crystal  symmetry  functional  result  lab value
cubic Sc₂SeTe  Fd3̄m  DFT (r2SCAN)  modulus of rigidity (G) 39 GPa; modulus of elasticity in tension 99 GPa  -
tetragonal Ge₄Pt₈SbSi₃Ti₈  I4̄m2  r²SCAN, for its lowest face  γs 1.51 J m⁻²  -
hexagonal Ni₂SiZr(101̄2) surface  P6₃/mmc  DFT (r2SCAN)  specific surface energy 2.2 J m⁻²  -
rhombohedral As₁₂Ge₃₁  R32  hybrid DFT (HSE06)  theoretical bandgap 1.6 eV  -
hexagonal Al₃Nb₂Sc₂  P6/mmm  DFT (r2SCAN)  calculated density 4.66 g/cc; cohesive energy 4.97 eV/atom; D(EF) 0.545 per eV per atom  -
tetragonal MgSi₃Y₄  I4/mcm  DFT (r2SCAN)  volume 23 Å^3/atom  -
cubic copper(I) selenide  -  a search for other structures (r²SCAN, from learned potentials' guesses)  ΔE from this crystal to the lowest-energy alternative found by structure search -90 meV per atom  -
monoclinic lanthana  C2/m  DFT (r2SCAN)  calculated density 5.45 g/cc; decomposition energy ΔEd (compound minus competing phases) 105 meV per atom; cohesive energy 6.85 eV/atom  La2O3 (P-3m1): density = 6.51 g/cm³ (approximate), cohesive energy = 7.03 eV per atom (with the zero-point motion left in, extrapolated to 0 K, from enthalpies of formation and atomisation)
triclinic F₁₉H₂₀Mg₅O₂₁YZn₁₄  P1  derived from HSE06, and from the study of self-trapping (r²SCAN, with the carrier's self-interaction removed), with any spin-orbit correction  theoretical band gap (including any spin-orbit correction) minus the self-trapped hole level depth 2.23 eV  -
cubic Ga₄Ge₃Ni₃  Im3̄m  DFT (r2SCAN)  calculated density 7.51 g/cc; cohesive energy 3.79 eV/atom; D(EF) 0.511 per eV per atom  -
rhombohedral Pt₄Ru  R3̄m  DFT (r2SCAN)  theoretical bandgap 0.0 eV  -
monoclinic N₂OSc₃  C2/m  DFT (r2SCAN)  calculated density 4.41 g/cc; decomposition energy ΔEd (compound minus competing phases) -6 meV per atom; cohesive energy 6.69 eV/atom; D(EF) 0.20 per eV per atom  -
orthorhombic LiO₃ScZn  Pnma  r²SCAN+rVV10  volume 10 Å^3/atom  -
tetragonal GeOs₅Ti₄(211) surface  P4/m  DFT (r2SCAN)  WF 4.7 eV  -
tetragonal CoSi₂TcTh  I4̄m2  DFT (r2SCAN)  formation energy -0.7 eV/atom  -
rhombohedral As₂CaGe₂  R3̄m  r²SCAN+rVV10  calculated density 5.02 g/cc; decomposition energy ΔEd (compound minus competing phases) 93 meV per atom; cohesive energy 3.78 eV/atom; D(EF) 0.04 per eV per atom  -
trigonal Ba₂F₆Ni  P3̄m1  r²SCAN+U+rVV10  volume 14 Å^3/atom  -
tetragonal CaEr₆Ir₁₄Si₁₄Sr  P4mm  DFT (r2SCAN)  volume 17 Å^3/atom  -
rhombohedral calcium magnesium tungstate  R3  r²SCAN+U  total magnetic moment per atom 0.0 μB/atom  -
orthorhombic CaGaO₄Y  Pnma  hybrid DFT (HSE06)  theoretical smallest direct gap 5.65 eV; calculated density 5.18 g/cc; decomposition energy ΔEd (compound minus competing phases) 117 meV per atom  -
triclinic Al₇Li₃MgSb₄Te₈Zn  P1  the study of doping limits (r²SCAN+rVV10, against HSE06's band edges)  Fermi-level limit for hole doping, measured upward from the top of the valence band 0.68 eV; n-type doping limit below the conduction band minimum 0.70 eV; minimum of the electron and hole doping limits 0.68 eV  -
trigonal LiN₃Ta₂  P3₁12  DFT (PBEsol)  theoretical bandgap 0.0 eV  -
orthorhombic O₁₂PtRu₃Zn₂  Cmmm  DFT (r2SCAN)  modulus of rigidity (G) 76 GPa; modulus of elasticity in tension 202 GPa  -
orthorhombic IrLaS₃  Pnma  DFT (r2SCAN)  calculated density 7.21 g/cc; decomposition energy ΔEd (compound minus competing phases) 11 meV per atom; cohesive energy 5.48 eV/atom  -